Calculated properties

* (001) tetragonal Ta3WNi2N surface (P4mm), spin-unpolarized: r²SCAN surface energy 2.50 J/m2
* hexagonal Ba2GaTaO6 (P6_3mc): HSE computed band gap 5.38 eV
* (301) tetragonal Tl2ZnSiS4 surface (I-4): r2SCAN+rVV10 surface energy 0.43 J/m2
* trigonal NaCaAu2As2 (P-3m1): r²SCAN magnetic moment 0.00 μB/atom
* tetragonal NaAlS2 (P-4m2): r2SCAN+rVV10 volume 22.5 Å³/atom
* tetragonal Cs3Ga2AlTe6 (I4/mcm): r2SCAN+rVV10 shear modulus 12 GPa, Young's modulus 31 GPa
* orthorhombic Cs2Sr3Ti4O11F2 (Fmm2): r²SCAN computed least direct gap 3.01 eV
* monoclinic TlO(OH) (P2_1/c), (010) surface plane: r2SCAN+rVV10 ionization potential 7.02 eV
* Ca4La2Ga5Hf2Si4BO28 (C2), (100) surface, against: SiC: band alignment (HSE06, as a correction to r2SCAN) barrier for electrons from cubic SiC by HSE06 2.27 eV, barrier for holes from cubic SiC by HSE06 1.40 eV, limiting barrier from cubic SiC by HSE06 at the most stable face 1.40 eV
* monoclinic NaSiSe2 (P2/m): the study of doping limits (r2SCAN+rVV10, against HSE06's band edges) p-type doping limit above the valence-band top 0.08 eV, n-type doping limit below the conduction-band bottom 0.20 eV, lower doping limit 0.08 eV
* orthorhombic zirconium chloride (P2_12_12): r2SCAN+rVV10 volume 26.7 Å³/atom [expt.: ZrCl4 (P2/c): volume 27.82 Å³/atom (diffraction)]
* monoclinic KY3In2Se6 (C2/m): r²SCAN shear modulus 25 GPa, Young's modulus 61 GPa
* trigonal Ca2CuAl2Si3 (P3m1): GGA-PBEsol magnetic moment 0.00 μB/atom
* trigonal KLaMg3Sb4O15 (P-3): r²SCAN density 5.17 g/cm³, energy above competing phases 35 meV/atom, cohesive energy 4.81 eV/atom
* tetragonal SrY2Ge4O12 (P4/nbm): HSE computed band gap 5.24 eV
* monoclinic B7O2N5F2 (P2_1): r2SCAN+rVV10 computed least direct gap 5.29 eV
* hexagonal Rh3Pb2Sn (P6/mmm): r2SCAN+rVV10 volume 20.2 Å³/atom
* Ni3AuN (Cmcm), (010) surface, no spin: r²SCAN work function 4.63 eV
* monoclinic SrBi2O4 (C2/m): HSE computed least direct gap 4.11 eV, density 6.70 g/cm³, energy above competing phases -31 meV/atom [expt.: density 7.392 g/cm³ (from XRD lattice parameters)]
* triclinic Na15Al17Se32 (P1): r²SCAN formation energy -1.18 eV/atom
* Hg2Mo3I5Br3 (P-1): r2SCAN+rVV10 density 6.31 g/cm³, energy above competing phases 57 meV/atom, cohesive energy 2.86 eV/atom
* EuCdZn6Ni8(CN)32 (I-4): r²SCAN formation energy 0.15 eV/atom
* monoclinic CeN2 (C2/c): r²SCAN shear modulus 56 GPa, Young's modulus 145 GPa
* monoclinic Cu5Mo4O12 (C2/m): r²SCAN (remark: the magnetic order is undecided) largest atomic moment 0.43 μB, magnetisation 0.13 T, size of the spin polarisation at Fermi level 93 %, lead of parallel spins over the best other order 1 meV per magnetic atom
* NiAuZn (P4mm), (001) surface, sites: 1: RPA, on RPBE's structures (remark: relaxed again to a volume 8% larger than its try's) adsorption energy of OH in the RPA 1.00 eV
* Lu3AlC3 (Pnma): r²SCAN volume 14.4 Å³/atom
* Ge2As2S5 (P-3m1): r2SCAN+rVV10 formation energy -0.12 eV/atom
* monoclinic Y3V4O12 (P2_1): HSE computed least direct gap 1.02 eV
* orthorhombic BaLa2ZnSe5 (Pnma): r2SCAN+rVV10 volume 28.4 Å³/atom
* trigonal Cs5NiAs2 (P-3m1): r²SCAN density 3.58 g/cm³, energy above competing phases 40 meV/atom, cohesive energy 2.09 eV/atom, states at Fermi level 0.35 per eV per atom
* orthorhombic ZrWSi (Pnma): r²SCAN density 9.97 g/cm³, energy above competing phases -26 meV/atom, cohesive energy 6.79 eV/atom, states at Fermi level 0.36 per eV per atom
* rock salt rubidium fluoride (Fm-3m): DD-r2SCANH with spin-orbit coupling excess of the least direct gap over the band gap by DD-r2SCANH 0.20 eV